DFT results

Formula & Space group & Case & Functional & Remark & Result & lab value \\
\hline
Ge2N2O & Cmc21 & - & r2SCAN+D3(BJ)-ATM & - & lowest q = 0 optical phonon frequency ν_opt (minus sign if imaginary) 143.6 cm^-1; direction-averaged optical dielectric constant 3.845; static refractive index n(0) averaged over directions 1.961 & Ge2N2O (phase not stated): refractive index = 1.8 (film, GeO2 layer nitrided by long ammonia anneal) \\
Sr2PtCu3 & R-3m & - & MACE-MPA-0 (machine-learned potential) & - & V/N 19.4 A^3/atom & - \\
BaCaH2O2At2 & Cm & - & r2SCAN+D3(BJ) & - & static relative permittivity 8.3 & - \\
rock-salt SrSe & Fm-3m & - & LDA+SOC & - & V/N 28.9 A^3/atom & volume = 30.23 Å³/atom (diffraction) \\
MgCdS2 & R3m & under biaxial strain of -1.5% in the (0001) plane & r²SCAN & - & strain perpendicular to the (0001) plane 1.270 % & - \\
cubic aluminum nitride & F-43m & under biaxial strain of -1% in the (001) plane & GW (G0W0@PBE) & - & calculated lowest direct bandgap 5.722 eV & AlN (F-43m): smallest direct gap = 5.93 eV (film, spectroscopic ellipsometry) \\
CoCuW2P4 & P-3m1 & - & HSE & - & calculated bandgap 0.00 eV & - \\
BaSrPt2O6 & Amm2 & - & HSE & - & calculated bandgap 2.53 eV & - \\
NiSn & P63/mmc & using the AuSn cell parameters & LDA (VWN) & - & magnetic moment 0.00 Bohr magnetons per atom & - \\
Ti4TaC4 & I4/m & - & GFN1-xTB (tight binding) & - & V/N 10.2 A^3/atom & - \\
NbVF6 & I4/mmm & +4.5% biaxial strain in the (001) plane & HSE & - & maximum local spin moment 2.450 μ_B; elastic strain energy 40.87 meV atom⁻¹; mean in-plane normal stress in the tension-positive convention 7.611 GPa & - \\
Ni2GaSi & P4/mmm & - & PET-OMat-S (machine-learned potential) & - & V/N 11.8 A^3/atom & - \\
V3Ta2TiC6 & P4mm & - & GGA-PBEsol & - & ΔHf -0.62 eV per atom & - \\
VTa2W3 & P4/mmm & - & GGA-PBEsol & - & V/N 15.8 A^3/atom & - \\
Ba3Mg2Cu2P4 & P-3m1 & - & GGA-PBEsol & - & V/N 23.3 A^3/atom & - \\
Cd2Zn5O7 & R3m & - & MACE-MPA-0 (machine-learned potential) & - & ΔHf -1.41 eV per atom & - \\
Tl2PBi & I-42d & using the In2PBi cell parameters & MACE-MPA-0 (machine-learned potential) & without LO-TO splitting & highest-frequency Γ mode without LO–TO splitting 270 cm^-1 & - \\
Rb4RuO4 & C2/m & - & r2SCAN+rVV10 & - & ΔHf -1.40 eV per atom & - \\
rhombohedral tungsten disulfide & - & +1% strain applied along the [11-20] axis & LDA & - & calculated bandgap 0.95 eV & unstrained WS2 (3R, R3m): optical gap = 2.07 eV \\
KLi2As & R-3m & - & MS2 & - & V/N 23.4 A^3/atom & - \\
lithium hexafluoroniobate (LiNbF6) & C2/m & - & r²SCAN & - & static relative permittivity 6.2 & - \\
iridium (Ir) & I4/mmm & - & WC & - & calculated bandgap 0.00 eV & Ir (Fm-3m): band gap = 0 eV (a metal, no gap) \\
Na2Li2CaP2 & R-3m & - & SG4 & doubtful & static relative permittivity 15.8 & - \\
Zr2WC2 & R3m & - & PET-OMat-S (machine-learned potential) & without LO-TO splitting & highest-frequency Γ mode without LO–TO splitting 594 cm^-1 & - \\